DFT results

Formula  Symmetry  Case  measured  Theory  Result
chalcopyrite-type ZGP  -  (110)-oriented surface  ZnGeP2 (I-42d): electron affinity 3.58 eV  HSE06, as a correction to r2SCAN+rVV10  HSE06 E_vac − E_VBM at the most stable surface 5.66 eV; electron affinity χ calculated with HSE06 3.78 eV
monoclinic DyPt3Si2  C2/m, no. 12  (001)-oriented surface  -  r²SCAN  vacuum work function 3.27 eV
trigonal Ti2V4O9  P-3c1, no. 165  (0001)-oriented surface  -  r2SCAN+U+rVV10  surface formation energy 1.80 J/m2
Tl4SrCl6  R-3c  -  -  a search for hops corrected in HSE06 (with a learned potential, which alone relaxed some or all structures)  Cl vacancy migration barrier along the lowest-energy path (HSE06) 0.323 eV
Ti4SnO10  Cmmm  -  -  HSE  calculated band gap 3.48 eV
Zn4TeSe3  P-43m  -  -  r2SCAN+rVV10  elastic shear modulus 28 GPa; tensile modulus 74 GPa
tetragonal ZrZn11  I41/amd, no. 141  -  -  r²SCAN  net spin moment 0.00 μB/atom
orthorhombic Y2Si  Pnma, no. 62  (201)-oriented surface  -  r²SCAN  surface formation energy 1.11 J/m2
Ag13Ga2  P-1  -  -  r2SCAN+rVV10  elongation of the crystal's equilibrium form 1; flatness of the crystal's equilibrium form 1.01; mean specific surface energy of the Wulff polyhedron 1.20 J/m2; ΔE_f (5 nm particle) 0.159 eV atom⁻¹; ECS sphericity 0.94
CsBeAsO4  Pna21  -  -  r²SCAN  bulk elastic modulus 56 GPa
triclinic Sr7CaCr8O32  P1, no. 1  -  -  r²SCAN  net spin moment 0.00 μB/atom
orthorhombic ThHf2N4  Pnma, no. 62  -  -  r²SCAN  crystal density 11.58 g/cc; energy relative to competing phases 30 meV per atom; cohesive energy per atom 7.27 eV atom⁻¹
zinc aluminate spinel  Fd-3m, no. 227  -  volume 9.44 Å³/atom (diffraction)  r²SCAN  average volume per atom 9.4 Å³ per atom
MgCd4Te5  R3m  -  -  r2SCAN+rVV10  crystal density 5.37 g/cc; energy relative to competing phases 1 meV per atom; cohesive energy per atom 2.58 eV atom⁻¹
orthorhombic GdYFe2O6  Pmc21, no. 26  -  -  r²SCAN  bulk elastic modulus 192 GPa
monoclinic Ta2V3C4  C2/m, no. 12  (101)-oriented surface  -  r²SCAN  surface formation energy 2.18 J/m2
Sc3Au2Hg3  P-62m  (21-31) surface  -  r²SCAN  surface formation energy 1.15 J/m2
LTO La2NiO4  -  -  -  r²SCAN  calculated E_g (direct) 2.07 eV
cubic Mg3HgTe4  P-43m, no. 215  -  -  r2SCANh  net spin moment 0.00 μB/atom
orthorhombic DyTaN2  Pnma, no. 62  (102)-oriented surface  -  r²SCAN  surface formation energy 2.17 J/m2
chalcopyrite silver indium telluride  -  -  -  r2SCAN+rVV10  elastic shear modulus 14 GPa; tensile modulus 37 GPa
orthorhombic CsErMgTe3  Cmcm, no. 63  -  -  r²SCAN  crystal density 5.17 g/cc; energy relative to competing phases -7 meV per atom
trigonal BaGeTeO6  P312, no. 149  -  -  r²SCAN  formation energy -1.96 eV atom⁻¹
tetragonal CuHg2AlTe4  I-42m, no. 121  -  -  r²SCAN  formation energy -0.31 eV atom⁻¹
ScHf3Zr2  P-62m  -  -  r²SCAN  bulk elastic modulus 96 GPa
scheelite-type SrMoO4  I41/a  gap: G0W0  -  the Bethe-Salpeter equation (on r2SCAN's bands)  S_1 exciton binding energy (BSE) 1.912 eV; energy separation from S_1 to the first bright excitonic state 387 meV; energy of the first non-dark singlet exciton relative to the lowest singlet 193 meV; first bright exciton's total oscillator strength 0.32 per nm³; first bright exciton's oscillator strength in its most strongly absorbed polarisation 1.0 per nm³; exciton singlet–triplet splitting 278.2 meV
HfZr4N  P63/mmc  (10-12) surface  -  r²SCAN  vacuum work function 3.63 eV
rhombohedral Sr6CdSn(BO3)6  R-3, no. 148  -  -  r²SCAN  bulk elastic modulus 85 GPa
3R-cuprous aluminate  -  -  -  an optimally tuned hybrid with spin-orbit coupling  calculated band gap 4.03 eV
hexagonal BaCu  P63/mmc, no. 194  -  -  rev-vdW-DF2  crystal density 4.83 g/cc; energy relative to competing phases -42 meV per atom; density of states at the Fermi level 0.53 per eV per atom
cubic bismuth platinate  Fd-3m, no. 227  (110)-oriented surface  -  r²SCAN  surface formation energy 1.11 J/m2
tetragonal ZrCuSiAs  P4/nmm, no. 129  -  -  r2SCAN+rVV10  net spin moment 0.00 μB/atom